Simulation summary

LaAlPAs [Pmm2]; PBEsol; calculated minimum direct band gap 0.261 eV
La1 Mg1 O4 Y1 [I4mm], lattice parameters set to MgLaScO₄ values; PBE; calculated minimum direct band gap 2.943 eV
Ga1 In1 S1 Se1, isolated sheet; SCAN; calculated minimum direct band gap 1.779 eV
Hf2 O8 Si1 Sn1 [I-4m2]; HSE06@PBE; calculated minimum direct band gap 5.130 eV
Se2 Si1, isolated sheet; HSEsol; calculated minimum direct band gap 1.765 eV
Al1 B1 N1 P1 [Cm], uniaxial strain ε = -0.5% along [001]; r²SCAN (remark: doubtful: the gap is so narrow that the bands may be crossed or inverted); calculated minimum direct band gap 0.326 eV
C3 Si2 Ti1 [P3m1]; PBE0; calculated minimum direct band gap 2.765 eV
HfZrO4 [Cmmm], +3% uniaxial strain along [001]; HSE06@PBE; calculated minimum direct band gap 5.539 eV
BaAlSiH [P3m1]; GW (G₀W₀@LDA); calculated minimum direct band gap 1.395 eV
O2 Sn1 [Pccn]; r²SCAN0; calculated minimum direct band gap 3.281 eV [observed: O2 Sn1 (P42/mnm): band gap = 3.5 eV (n-type electrode)]
K2 N2 Te1 Zn3 [P6/mmm], at 1 gigapascals; BLYP; calculated minimum direct band gap 0.651 eV
ordered Hf₀.₅Zr₀.₅Se₂ [C2/m]; LDA (remark: doubtful: the gap is so narrow that the bands may be crossed or inverted); calculated minimum direct band gap 0.026 eV
rutile-type ZnF₂, uniaxial strain ε = +1.6% along [100]; HSE06@PBE; calculated minimum direct band gap 6.105 eV [observed: unstrained ZnF2 (P42/mnm): band gap = 7.0 eV]
GeBiSbTe4, sheet, +1% biaxial strain in its plane; HSE06@PBE; calculated minimum direct band gap 0.961 eV
SnSi3 [R3m]; GW (G₀W₀@PBE); calculated minimum direct band gap 0.816 eV
As1 In3 P2 [P3m1]; GW (G₀W₀@PBE); calculated minimum direct band gap 0.837 eV
K2AuSbCl6 [Fm-3m]; RPBE; calculated minimum direct band gap 1.588 eV
O3 Sr1 Ti1 [R3m]; PBEsol; calculated minimum direct band gap 2.306 eV [observed: O3 Sr1 Ti1 (Pm-3m): smallest direct gap = 3.85 eV (spectroscopic ellipsometry at room temperature)]
Pb4Cd4S7Se [Cm], +2.4% uniaxial strain along [001], other dimensions held; LDA; calculated minimum direct band gap 1.573 eV
C1 O4 Si1 [P-3m1]; HSE06@PBE; calculated minimum direct band gap 3.724 eV
rock-salt CsH; GW (G₀W₀@PBE); calculated minimum direct band gap 4.221 eV [observed: band gap = 4.4 eV (at zero pressure)]
Zn2SSe [P3m1]; HSE06; calculated minimum direct band gap 2.749 eV
Mg4TiN4 [P-43m]; HSEsol; calculated minimum direct band gap 3.954 eV
C1 Fe6 Sn2 Zr3 [P-3m1], lattice parameters set to Ti₃Fe₆Sn₂C values; LAK; calculated minimum direct band gap 0.384 eV